crystal, space group, case, theory, remark, result, measured
Sn5Si3 (tin silicide), #1, "(001) biaxial strain, ε = -1.6%", DFT (LDA), -, volume per atom 24.4 Å^3/atom, -
Ru4Pt2NiAl7, P4mm, -2.4% uniaxial strain along [110], DFT-r2SCAN, -, volume per atom 13.2 Å^3/atom, -
Pd-Ni-Al compound PdNi9Al2, #123, "(001) biaxial strain, ε = -2%", WC, -, average DOS within approximately ±0.4 eV of the Fermi level 1.139 states/eV per atom; spin polarization near EF -31.95 %; largest local magnetic moment (spin contribution) 0.452 μB, -
lanthanum scandate, #156, -, DFT (LDA), -, mh* (harmonic average over directions) 1.965 m_e, -
GeMg2O6Sn, #146, -, HSE06@PBE, -, computed electronic band gap 5.16 eV, -
CaZrPd4P4 (calcium zirconium palladium phosphide), #12, -, SevenNet-0 (machine-learned potential), doubtful: it relaxed to a cell whose proportions differ from the given one's by over 8%; without LO-TO splitting, highest optical phonon frequency at Γ 392 cm-1, -
Cd4S4SeZn, #8, under uniaxial strain of -2.4% in the [010] direction, DFT-PBEsol, -, total energy per atom referenced to zero strain 2.568 meV/atom; uniaxial tensile stress (negative in compression) -1.356 GPa, -
BaHfO6SrZr, #10, at a pressure of 2 GPa, DFT-r2SCAN, -, electron effective mass 0.53 m_e, -
Cl7IPb4, #6, -, DFT (LDA), -, electron effective mass 0.57 m_e, -
Sn3ZnO4 (tin zinc oxide), #8, -, DFT (LDA), -, computed electronic band gap 1.13 eV, -
As4S4SeTe, #44, under uniaxial strain of -3% in the [100] direction, HSE06@PBE, -, computed electronic band gap 2.05 eV, -
titanium disulfide, -, freestanding sheet, PW91, doubtful: the gap is so narrow that the bands may be crossed or inverted, "computed direct gap Eg,dir 0.424 eV", -
Ba2ZrPbO6, P4/mmm, -, DFT-r2SCAN, -, computed electronic band gap 0.52 eV, -
Ag3Cu3Sn2, Pm, +1% uniaxial strain along [001], DFT-r2SCAN, -, average DOS within approximately ±0.2 eV of the Fermi level 0.246 states/eV per atom; total energy per atom referenced to zero strain 0.166 meV/atom; uniaxial tensile stress (negative in compression) 0.455 GPa, -
WTiC (tungsten titanium carbide), #160, lattice fixed to that of ZrTiC, DFT-PBEsol, -, average DOS within approximately ±0.2 eV of the Fermi level 0.663 states/eV per atom; mean magnitude of the group velocity on the Fermi surface 2.505 10⁵ m/s, -
Al3As2P, #156, -, DFT-PBEsol, -, incompressibility 77 GPa, -
HfSiTaZr, #6, -, rVV10, doubtful: it includes the strain energy of another functional's geometry, E_form -0.19 eV/atom, -
Na4SSe, #38, lattice fixed to that of Ag4SSe, DFT-PBE, -, avg. NN distance rNN 2.784 Å; d_avg (Na site to first-shell neighbours) 2.955 Å, -
rock-salt barium selenide, -, -, DFT-r2SCAN, -, volume per atom 36.7 Å^3/atom, volume 35.94 Å³/atom (diffraction)
ErMn2AlAs (erbium manganese aluminum arsenide), #107, -, DFT-PBEsol, -, magnetization M 1.31 μB per atom, -
Ba2SrTi3O9, P4mm, -, DFT-PBEsol, -, "computed direct gap Eg,dir 2.247 eV", -
Pb2Ti2P3Cl3, P-6m2, -, MACE-MPA-0 (machine-learned potential), without LO-TO splitting, highest optical phonon frequency at Γ 324 cm-1, -
GaN5O14, #82, "(001) biaxial strain, ε = +3%", r2SCAN+D3(BJ), -, lattice strain perpendicular to the (001) planes -2.376 %, -
ScTlSe2, R-3m, -1.2% uniaxial strain along [0001], DFT-r2SCAN, -, total energy per atom referenced to zero strain 0.892 meV/atom; uniaxial tensile stress (negative in compression) -0.856 GPa, -
Th-Ga compound ThGa, #221, -, DFT-r2SCAN, -, average DOS within approximately ±0.2 eV of the Fermi level 1.260 states/eV per atom; mean magnitude of the group velocity on the Fermi surface 4.448 10⁵ m/s; total energy with respect to the Pnma structure 224.0 meV/atom, -
BaHfO6SnSr, #47, under uniaxial strain of -1.6% in the [010] direction, DFT-r2SCAN, -, total energy per atom referenced to zero strain 2.883 meV/atom; uniaxial tensile stress (negative in compression) -4.154 GPa, -
HfMo3O8 (hafnium molybdenum oxide), #71, -, DFT-PBE, -, volume per atom 11.9 Å^3/atom, -
BaSrIn2O5 (barium strontium indium oxide), #9, under uniaxial strain of +1.5% in the [100] direction, PBEsol+D3, -, electron effective mass 0.25 m_e, -
BN4Sc3, #6, -, optB86b-vdW, -, electron effective mass 0.89 m_e, -
CdZnO2, R3m, -, DFT-PBE, -, incompressibility 126 GPa, -
titanium dioxide, #92, at a pressure of 4.5 GPa, DFT-PBE, without LO-TO splitting, highest optical phonon frequency at Γ 879 cm-1, "TiO2 (rutile, P42/mnm) at ambient pressure: highest zone-centre phonon 826 cm⁻¹ (single crystal, B2g mode)"
cubic Laves phase Co2Lu, -, -, DFT-PBE, doubtful, average DOS within approximately ±0.2 eV of the Fermi level 1.158 states/eV per atom, -